SnVSe₄ (P3̄m1), -1% axial strain in the [112̄0] direction / PBE+D3(BJ) / average volume per atom 22.3 Å³ per atom
NbTa₂N₃ (P6̄), under biaxial strain of -1.5% in the (101̄0) plane / SevenNet-l3i5 (machine-learned potential) / strain energy 7.142 meV per atom / average in-plane stress (tensile positive) -6.478 GPa
Pt₂Mn₅Re (P4/mmm), under biaxial strain of +1.5% in the (001) plane / LDA / magnetization M 0.37 μB/atom
Al₄InP₃As₂ (R3m), under biaxial strain of +0.8% in the (0001) plane / r²SCAN / computed minimum direct band gap 2.144 eV
GeSi5C2 (Pmm2) / PET-OMAD-S (machine-learned potential) / average volume per atom 14.8 Å³ per atom
ZnCdPt₂ (P4/mmm) / PW91 / ΔHf -0.45 eV atom⁻¹
FeAgLiTe₂ (C2/m), at p = 1.5 GPa / PBEsol (remark: not the ground state) / DOS near EF (about ±0.2 eV) 0.925 states/eV per atom / near-EF spin polarization -68.23 % / maximum local spin moment 2.822 Bohr magnetons
AlGaInAs₃ (Imm2) / PBE / cell length a 4.160 angstrom / b 4.166 angstrom / lattice constant c 17.68 angstrom / D_calc 4.729 g/cm3 / nearest-neighbor distance averaged over all atoms 2.525 angstrom / shortest bond length from In to its first coordination sphere 2.638 angstrom
In4Al3P3As4 (R3m), +0.5% biaxial strain in the (0001) plane / PBEsol / effective mass of electrons 0.05 mₑ
Hg2SSe (P3m1) / Stillinger-Weber (force field) / incompressibility 59 GPa
MoNbS₂Se₂ (P3m1) / PBE+D3(BJ) / average volume per atom 19.1 Å³ per atom
TiRe (Cmmm) / LDA / average volume per atom 14.5 Å³ per atom [experimental value: TiRe (Pm-3m): volume = 14.95 Å³/atom (diffraction)]
Ni₅Hf (F4̄3m) / MACE-MPA-0 (machine-learned potential) / ΔHf -0.34 eV atom⁻¹
PbScPCl₂ (P6̄m2) / GLLB-SC / directionally averaged hole effective mass (harmonic mean) 1.312 mₑ
Hf3V2Se10 (P-3m1), +3% biaxial strain in the (0001) plane, other dimensions held / PBE+D3(BJ) / nearest-neighbor distance averaged over all atoms 2.623 angstrom / shortest bond length from V to its first coordination sphere 2.558 angstrom / longest center-to-vertex distance in the V coordination polyhedron 2.560 angstrom
ZrO2 (Pnma) / LDA / computed band gap 4.23 eV [experimental value: ZrO2 (phase not stated): band gap = 5.8 eV (gate oxide)]
L12 MnPt3 (Pm-3m) / optB88-vdW / C44 110.6 GPa / maximum local spin moment 3.887 Bohr magnetons [experimental value: ordered moment = 3.6 μB (for Mn)]
Zn₂SeTe (P3m1) / PBEsol / effective mass of electrons 0.09 mₑ
W4S7Se (Pm), +1% uniaxial strain along [010] / GFN1-xTB (tight binding) / average volume per atom 17.4 Å³ per atom
Cu₃Ni₂ (I4/mmm), +3% strain along the [110] axis, no transverse cell relaxation / PBEsol / strain energy 6.781 meV per atom / uniaxial normal stress (compression negative) 6.739 GPa
NiCoFe₂ (P4/mmm), under biaxial strain of +1% in the (001) plane / MEAM (force field) / average volume per atom 11.6 Å³ per atom
SnSi₆Ge₇ (C2), under biaxial strain of +1% in the (100) plane / PET-OMAD-S (machine-learned potential) / average volume per atom 22.3 Å³ per atom
Zr₅HfN₆ (C2/m), under biaxial strain of +0.75% in the (010) plane / PBEsol / DOS near EF (about ±0.4 eV) 0.310 states/eV per atom / strain energy 2.013 meV per atom / average in-plane stress (tensile positive) 3.862 GPa
InScN₂ (Fd3̄m) / PBEsol / ΔHf -0.91 eV atom⁻¹
Re2WMoO12 (P4mm), +1.6% biaxial strain in the (001) plane / CHGNet 0.3.0 (machine-learned potential) / average volume per atom 14.4 Å³ per atom
gray antimony (Sb), under biaxial strain of +2.4% in the (0001) plane, other dimensions fixed / PBE+D3 (remark: without LO-TO splitting) / highest phonon wavenumber at q = 0 (without LO–TO splitting) 141 1/cm [experimental value: unstrained Sb (rhombohedral beta-antimony, R-3m): highest zone-centre phonon = 150.1 cm⁻¹ (Raman microscopy)]
YLuTa2O8 (C2) / r²SCAN / shortest bond length from Y to its first coordination sphere 2.289 angstrom / longest center-to-vertex distance in the Y coordination polyhedron 2.448 angstrom
Fe4CdB4Pb (Cmmm), at 16 GPa / PBEsol / magnetization M 0.38 μB/atom
GeO (germanium(II) oxide) (P4/nmm) / LDA / computed band gap 0.70 eV
SiGe (P63mc), started as P63mc / GFN1-xTB (tight binding) / incompressibility 77 GPa
Cd₄Te₃Se (P4̄3m) / r²SCAN / D_calc 5.631 g/cm3 / nearest-neighbor distance averaged over all atoms 2.746 angstrom / cell length a 6.453 angstrom / mean bond length between the Cd site and its 4 nearest neighbours 2.796 angstrom
SiC (silicon carbide) (P6₃/mmc), at p = 4 GPa / GFN1-xTB (tight binding) (remark: without LO-TO splitting) / highest phonon wavenumber at q = 0 (without LO–TO splitting) 916 1/cm [experimental value: SiC (3C (zinc blende), F-43m) at ambient pressure: highest zone-centre phonon = 797.5 cm⁻¹ (292 K, FTIR reflectance)]